DFT results

HSE12+SOC run on B2 MgLa (Pm-3m) finished: mean atomic volume = 32 Å^3/atom [lab value: volume = 31.29 Å³/atom (diffraction)]
PET-OMat-S (machine-learned potential) run on CaPb6Sc (P4/mmm, no. 123) finished: formation energy from the elements = -0.2 eV per atom
r2SCAN+D3(BJ) run on C5H3ClN2O2 (P1, no. 1) finished: computed bandgap = 2.8 eV
r2SCAN meta-GGA run on IrNi7 (Fm-3m), +3% uniaxial strain along [001], other dimensions held finished: electronic DOS in a window of about ±0.2 eV centered on the Fermi energy = 1.265 states/eV per atom, electron spin polarization in an energy window around E_F = -70.62 %, highest spin moment of any atom = 0.894 μ_B
PBEsol+SOC run on Fe2InSi (P4/mmm), no spin finished: energy difference E − E(FM start) = 16.85 meV per Fe atom
PET-OMat-S (machine-learned potential) run on Au3CuGe8Hf4 (I-42m, no. 121) finished: mean atomic volume = 18 Å^3/atom
PET-MAD-S 1.6 (machine-learned potential) run on Nb4GaC3 (P63/mmc), -1.6% biaxial strain in the (0001) plane finished: E(ε) − E(0) = 7.103 meV/atom, mean in-plane normal stress in the tension-positive convention = -5.646 GPa
r2SCAN meta-GGA run on α-YDS finished: minimum optical phonon frequency ω_min at the Γ point (imaginary modes negative) = 54.62 cm-1, one-third of the trace of the high-frequency dielectric tensor = 3.286, direction-averaged n(0) = 1.813 [lab value: Y2Si2O7 (phase not stated): refractive index = 1.738 (at 589 nm, middle principal value)]